Task: estimate the r2SCAN+rVV10 result for orthorhombic ordered CaSe₀.₈S₀.₂ (Immm).
Answer: calculated direct band gap 2.73 eV

Task: estimate the r2SCAN result for monazite NdPO₄ (remark: 4f levels left out).
Answer: calculated direct band gap 6.40 eV

Q: What does r2SCAN+rVV10 give for monoclinic Cs₂Hg₃I₈·H₂O (Cm)?
A: The calculated direct band gap is 1.99 eV and the calculated SOC-corrected band gap is 1.70 eV.

Task: estimate the r2SCAN+rVV10 result for monoclinic platinum tin sulfide Pt₂SnS₆ (C2/m).
Answer: calculated direct band gap 1.69 eV and calculated SOC-corrected band gap 1.42 eV

Q: What does r2SCAN+rVV10 give for monoclinic ordered Sr₀.₂Ca₀.₈Se (C2/m)?
A: The calculated direct band gap is 3.03 eV.

Q: What does r2SCAN give for tetragonal ordered Mg₀.₂₅Zn₀.₇₅S (I4̄2m)?
A: The calculated direct band gap is 3.00 eV.
Experimentally, Mg0.25Zn0.75S (alloy, P63mc) has a band gap of 3.95 eV (film, 300 K, optical transmission).

Q: What does r2SCAN give for triclinic Na₂Cu₂Si₄O₁₁ (P1̄)?
A: The calculated direct band gap is 2.13 eV.

Q: What does r2SCAN give for orthorhombic Nd₄O₄Se₃ (Amm2) (remark: 4f levels left out)?
A: The calculated direct band gap is 1.73 eV.
In experiments on Nd4O4Se3 (Amm2), the band gap is 1.9 eV (powder, diffuse reflectance).

Task: estimate the r2SCAN+rVV10 result for AgCdGaTe3 (Cm).
Answer: calculated direct band gap 0.30 eV and calculated SOC-corrected band gap 0.20 eV

Q: What does r2SCAN give for monoclinic Ag₄MnSb₂S₆ (P2₁/c)?
A: The calculated direct band gap is 1.51 eV and the calculated SOC-corrected band gap is 1.43 eV.

Task: estimate the r2SCAN result for AgScSnS4 (Imma).
Answer: calculated direct band gap 0.38 eV and calculated SOC-corrected band gap 0.37 eV

Task: estimate the r2SCAN+U result for triclinic scandium titanium oxide Sc₃TiO₆ (P1̄).
Answer: calculated direct band gap 1.43 eV

Task: estimate the r2SCAN+rVV10 result for monoclinic rubidium mercury palladium bromide Rb₂Hg₂PdBr₈ (C2/m).
Answer: calculated direct band gap 1.66 eV and calculated SOC-corrected band gap 1.58 eV

Task: estimate the r2SCAN result for Ca2BiVO6 (Cmc21).
Answer: calculated direct band gap 3.30 eV and calculated SOC-corrected band gap 3.24 eV

Q: What does r2SCAN+U give for rhombohedral silver chromium fluoride Ag₃CrF₆ (R3̄c)?
A: The calculated direct band gap is 1.99 eV.

Task: estimate the r2SCAN result for SrMgZnF6 (P-31c).
Answer: calculated direct band gap 6.14 eV